Simulation summary

| Crystal | Symmetry | Case | measured | Functional | Remark | Result |
|---|---|---|---|---|---|---|
| cubic BaSrHgGe | F$\bar{4}$3m, no. 216 | - | - | AM05 | - | N(E) within ~0.4 eV of E$_{F}$ 0.123 states/eV per atom |
| Ag6GeSO8 | I41/amd | - | volume = 14.42 Å³/atom (diffraction) | SCAN+rVV10 | - | average volume per atom 13.6 Å3/atom |
| trigonal In$_{4}$NAs$_{3}$ | P3m1, no. 156 | - | - | TM | - | N(E) within ~0.2 eV of E$_{F}$ 0.092 states/eV per atom |
| tetragonal InSc$_{4}$N$_{5}$ | I4/m, no. 87 | - | - | PBEsol | without LO-TO splitting | top zone-centre optical mode 549 1/cm |
| wurtzite HgTe | - | on the lattice of CdTe | - | PET-MAD-S 1.6+D3(BJ) (machine-learned potential) | - | lowest zone-centre optic mode frequency (negative when imaginary) 19.77 1/cm |
| tetragonal K$_{2}$PtBr$_{6}$ | P4/mnc, no. 128 | - | - | PBEsol | doubtful | electron effective mass 0.66 m_0 |
| triclinic K$_{2}$Ag$_{2}$TiS$_{4}$ | P1, no. 1 | - | - | HSE06 | doubtful: it includes the strain energy of another functional's geometry | energy per atom referenced to the C222-ordered phase with 100% unlike pairs 108.8 meV atom⁻¹ |
| tetragonal Fe$_{7}$Pb | I4/mmm, no. 139 | - | - | MACE-MPA-0 (machine-learned potential) | - | polycrystalline shear modulus in the Voigt-Reuss-Hill approximation 57.99 GPa; E$_{Hill}$ 154.4 GPa; elastic modulus C$_{11}$ 240.8 GPa; elastic modulus C$_{12}$ 76.60 GPa; elastic modulus C$_{13}$ 135.3 GPa; elastic modulus C$_{33}$ 194.8 GPa |
| orthorhombic Zr$_{2}$In | Cmcm, no. 63 | - | - | MACE-MPA-0 (machine-learned potential) | without LO-TO splitting | top zone-centre optical mode 170 1/cm |
| TiSn3S8 | P3m1 | - | - | r2SCAN+D3(BJ) | - | hole effective mass (harmonic mean over directions) 1.433 m_0 |
| tetragonal Sc$_{5}$HfCu$_{4}$ | P4/mmm, no. 123 | - | - | r2SCAN | - | N(E) within ~0.2 eV of E$_{F}$ 0.759 states/eV per atom; polycrystalline shear modulus in the Voigt-Reuss-Hill approximation 43.83 GPa; E$_{Hill}$ 113.2 GPa; elastic modulus C$_{11}$ 146.8 GPa; elastic modulus C$_{12}$ 62.45 GPa; elastic modulus C$_{13}$ 64.15 GPa |
| SnGeSi4N8 | Pm | -0.5% uniaxial strain along [100] | - | PBEsol | - | electron effective mass 0.43 m_0 |
| orthorhombic Al$_{4}$CO$_{4}$ | Cmc2$_{1}$, no. 36 | - | volume = 12.46 Å³/atom (diffraction) | PBEsol | - | average volume per atom 12.5 Å3/atom |
| orthorhombic BaCaPb$_{4}$ | Pnma, no. 62 | - | - | PBEsol | - | N(E) within ~0.4 eV of E$_{F}$ 0.517 states/eV per atom |
| orthorhombic W$_{3}$MoS$_{8}$ | Imm2, no. 44 | -3% biaxial strain in the (010) plane, other dimensions held | - | GFN1-xTB (tight binding) | doubtful: it relaxed to a cell whose proportions differ from the given one's by over 8% | electron effective mass 0.84 m_0 |
| Mo2S3 | P21/m | +0.75% biaxial strain in the (001) plane | - | PET-MAD-S 1.6 (machine-learned potential) | - | energy difference ΔE with respect to the unstrained lattice 0.870 meV atom⁻¹; ⟨σ$_{∥}$⟩ (tension positive) 1.094 GPa |
| monoclinic CuCo$_{4}$Ni$_{3}$ | C2/m, no. 12 | - | - | r2SCAN | - | formation enthalpy 0.04 eV atom⁻¹ |
| hexagonal TiMoS$_{2}$Te$_{2}$ | P$\bar{6}$m2, no. 187 | on the lattice of ZrMoS2Te2 | - | r2SCAN+rVV10 | - | N(E) within ~0.2 eV of E$_{F}$ 0.591 states/eV per atom; spin polarisation near the Fermi level 36.64 %; highest spin magnetic moment among all atomic sites 0.139 Bohr magnetons |
| cubic Co$_{3}$Ga | Fm$\bar{3}$m, no. 225 | - | - | MACE-MPA-0 (machine-learned potential) | - | average volume per atom 11.6 Å3/atom |
| orthorhombic Sc$_{2}$Fe$_{2}$Al | Immm, no. 71 | - | - | HSE06 | - | N(E) within ~0.2 eV of E$_{F}$ 0.511 states/eV per atom; spin polarisation near the Fermi level -13.85 %; highest spin magnetic moment among all atomic sites 2.801 Bohr magnetons |
| SnTe2 | Pnnm | - | - | r2SCAN | - | N(E) within ~0.2 eV of E$_{F}$ 0.314 states/eV per atom |
| orthorhombic TiCo$_{3}$Ni$_{2}$ | Amm2, no. 38 | on the lattice of FeCo3Ni2 | - | r2SCAN | - | N(E) within ~0.2 eV of E$_{F}$ 0.846 states/eV per atom; spin polarisation near the Fermi level -39.03 %; highest spin magnetic moment among all atomic sites 1.760 Bohr magnetons |
| monoclinic C$_{5}$FeSe$_{5}$ | C2/c, no. 15 | +1% biaxial strain in the (100) plane | - | r2SCAN | - | calculated electronic band gap 1.71 eV |
| D022 VAl$_{3}$ | - | - | - | PBEsol | - | average volume per atom 14.4 Å3/atom |
| orthorhombic TiPd$_{3}$Si$_{5}$ | Imm2, no. 44 | - | - | PBEsol | - | average volume per atom 16.0 Å3/atom |
| orthorhombic Cu$_{2}$GeSSe$_{2}$ | Cmc2$_{1}$, no. 36 | - | - | r2SCAN | doubtful | hole effective mass (harmonic mean over directions) 1.053 m_0 |
| Ca5S4Se | C2/m | - | - | HSE06 | - | calculated electronic band gap 3.26 eV |
| monoclinic TaMo | C2/m, no. 12 | - | - | HSE06 | - | N(E) within ~0.2 eV of E$_{F}$ 0.535 states/eV per atom; polycrystalline shear modulus in the Voigt-Reuss-Hill approximation 96.47 GPa; E$_{Hill}$ 255.5 GPa; VRH Poisson's ratio 0.324; longitudinal sound velocity v$_{l}$ (polycrystalline) 5.180 km/s; polycrystalline transverse sound velocity 2.641 km/s |
| monoclinic PbGeAs$_{2}$O$_{8}$ | C2/m, no. 12 | on the lattice of BaGeAs2O8 | - | r2SCAN | - | mean NN distance 1.791 Å; mean bond length between the Pb site and its 10 nearest neighbours 2.910 Å |
| triclinic AlS$_{2}$ | P$\bar{1}$, no. 2 | - | - | rev-vdW-DF2 | - | calculated electronic band gap 1.52 eV |
| trigonal LuCuZnAs$_{2}$ | P3m1, no. 156 | - | - | r2SCAN+D3(BJ) | doubtful: it includes the strain energy of another functional's geometry | formation enthalpy -0.75 eV atom⁻¹ |
| Sc2TaN3O | Immm | - | - | HSE06 | - | lowest zone-centre optic mode frequency (negative when imaginary) -292.7 1/cm |